{"formula": "rock-salt PbTe", "sg": "Fm-3m", "xc": "PBEsol0", "calculated Eg (direct) [eV]": 1.362, "experiment": "smallest direct gap 0.32 eV (rocksalt, 300 K, direct)"}
{"formula": "MgO6Sb2", "sg": "Cmmm, orthorhombic", "xc": "HSE06", "calculated Eg (direct) [eV]": 2.158, "experiment": "MgO6Sb2 (P42/mnm): band gap 4.05 eV (powder, UV-vis diffuse reflectance)"}